Simulation summary

When chalcopyrite MgSiAs2 is calculated with r2SCAN, the volume per atom is 23.4 Å³ per atom.

We ran r2SCAN+rVV10 on tetragonal NaAu2P (space group #141) and found that its volume per atom is 21.0 Å³ per atom.

We ran r2SCAN on LiMg4BiSb2 (space group R-3m) and found that its volume per atom is 26.0 Å³ per atom.

We ran r2SCAN+rVV10 on rhombohedral ZrNI (space group #166) and found that its volume per atom is 21.1 Å³ per atom.

We ran r2SCAN on cubic RhPdAl2 (space group #225) and found that its volume per atom is 13.7 Å³ per atom.

We ran r2SCAN+rVV10 on hexagonal Pt2SbTe2 (space group #194) and found that its volume per atom is 23.2 Å³ per atom.

When PbSb2O6-type SrSb2O6 is calculated with HSE06, the volume per atom is 14.5 Å³ per atom. Experiment gives SrSb2O6 (P-31m) a volume of 14.35 Å³/atom (294 K, diffraction).

We ran r2SCAN on monoclinic SrBO2(ClO2) (space group #8) and found that its volume per atom is 15.9 Å³ per atom.

We ran vdW-DF3-opt2 on La2GeI2 (space group R-3m) and found that its volume per atom is 36.7 Å³ per atom. In experiments on it, the volume is 37.51 Å³/atom (diffraction).

We ran r2SCAN on CaAuN (space group P42/mmc) and found that its volume per atom is 17.6 Å³ per atom.

We ran HSE06 on LiZnAlO3 (space group C2/m) and found that its volume per atom is 8.6 Å³ per atom.

We ran r2SCAN+rVV10 on Si6B2As4O21 (space group P3) and found that its volume per atom is 13.8 Å³ per atom.

When tetragonal SrZnBr4 (space group #121) is calculated with r2SCAN+rVV10, the volume per atom is 30.9 Å³ per atom.

We ran r2SCAN on orthorhombic ordered Ta0.5Nb0.5NF (space group #25) and found that its volume per atom is 13.1 Å³ per atom.

We ran PBE on Ce2GeSi3 (space group P-6m2) and found that its volume per atom is 20.4 Å³ per atom.

We ran r2SCAN+rVV10 on monoclinic BiI2Br (space group #12) and found that its volume per atom is 41.0 Å³ per atom.

When tetragonal LiRuAs (space group #129) is calculated with PBE, the volume per atom is 16.6 Å³ per atom.

When orthorhombic SrNi5P3 (space group #63) is calculated with r2SCAN, the volume per atom is 13.4 Å³ per atom.

We ran r2SCAN+rVV10 on LiSi5S (space group P-3m1) and found that its volume per atom is 19.3 Å³ per atom.

When triclinic Hg2GeF6 (space group #2) is calculated with r2SCAN, the volume per atom is 16.7 Å³ per atom.

We ran r2SCAN on Cs3OF (space group R-3) and found that its volume per atom is 31.7 Å³ per atom.

When tetragonal HoThSbO2 (space group #129) is calculated with r2SCAN, the volume per atom is 19.8 Å³ per atom.

We ran r2SCAN+rVV10 on trigonal Cs3BaSbTe (space group #156) and found that its volume per atom is 44.6 Å³ per atom.

When tetragonal TiCo2Rh (space group #123) (ISPIN = 1) is calculated with r2SCAN, the volume per atom is 12.1 Å³ per atom.

We ran r2SCAN on trigonal Sc2UO6 (space group #162) and found that its volume per atom is 12.5 Å³ per atom.

When rock-salt AgBr (space group Fm-3m) is calculated with optB86b-vdW, the volume per atom is 23.8 Å³ per atom. Experiment gives AgBr (Fm-3m) a volume of 24.04 Å³/atom (diffraction).

We ran r2SCAN+rVV10 on Q-phase NaNbO3 and found that its volume per atom is 11.7 Å³ per atom. Measurements on NaNbO3 (Pmc21) find a volume of 12.28 Å³/atom (diffraction).

We ran r2SCAN+D4 on rhombohedral CuI (space group #166) and found that its volume per atom is 27.3 Å³ per atom. As measured, CuI (F-43m) has a volume of 27.74 Å³/atom (diffraction).

When cubic NaOsAlH6 (space group #216) is calculated with r2SCAN+rVV10, the volume per atom is 7.7 Å³ per atom.

We ran r2SCAN on tetragonal ErNbO4 (space group #141) and found that its volume per atom is 14.2 Å³ per atom.

We ran r2SCAN on cubic YOs4Sb12 (space group #204) and found that its volume per atom is 24.1 Å³ per atom.

We ran r2SCAN on cubic Ca3Rh4Ge4 (space group #217) and found that its volume per atom is 19.6 Å³ per atom.